DFT results

r2SCAN+U+rVV10 run on orthorhombic W₂HBr₅ [Ama2, no. 40] finished: calculated density = 5.65 g cm⁻³
HSE run on rhombohedral Li₂Ba₂WO₆ (lithium barium tungsten oxide) [R3̄m, no. 166] finished: magnetic moment = 0.0 μB per atom
r2SCAN+U run on orthorhombic ZnVF₄ (zinc vanadium fluoride) [Cmmm, no. 65] finished: magnetic moment = 0.0 μB per atom
r2SCAN+U run on tetragonal BeV₂O₂F₂ [I4₁md, no. 109] finished: atomic volume = 10 Å³/atom
r2SCANh run on tetragonal K₂ZnGeO₄ [I4̄, no. 82] finished: magnetic moment = 0.0 μB per atom
r2SCAN+rVV10 run on trigonal LiTl₃Br₆ (lithium thallium bromide) [P3̄m1, no. 164] finished: formation energy = -0.9 eV/atom
r²SCAN run on CsLiF2 [C2/c] finished: magnetic moment = 0.0 μB per atom
r²SCAN run on hexagonal Dy₃CoGaS₇ (dysprosium cobalt gallium sulfide) [P6₃, no. 173] (remark: 4f moments left out) finished: magnetic moment = 0.0 μB per atom
HSE run on trigonal Ba₃(CN₂)₂Te [P3̄m1, no. 164] finished: computed smallest direct gap = 2.39 eV
r²SCAN run on tetragonal Y₂CoRu₃Si₄ (yttrium cobalt ruthenium silicide) [P4̄m2, no. 115] finished: calculated density = 6.74 g cm⁻³, E_hull (compound itself excluded from the hull) = 14 meV atom⁻¹, E_coh = 5.96 eV/atom, electronic density of states at the Fermi level N(EF) = 0.44 per eV per atom
isotropic Eliashberg theory in PBEsol run on BaAu2Ge2 [I4/mmm] finished: isotropic Migdal–Eliashberg critical temperature = 1.8 K
HSE run on kesterite Cu₂CdGeS₄ [I4̄, no. 82] finished: atomic volume = 20 Å³/atom [experiment: Cu2CdGeS4 (Pmn21): volume 19.85 Å³/atom (diffraction)]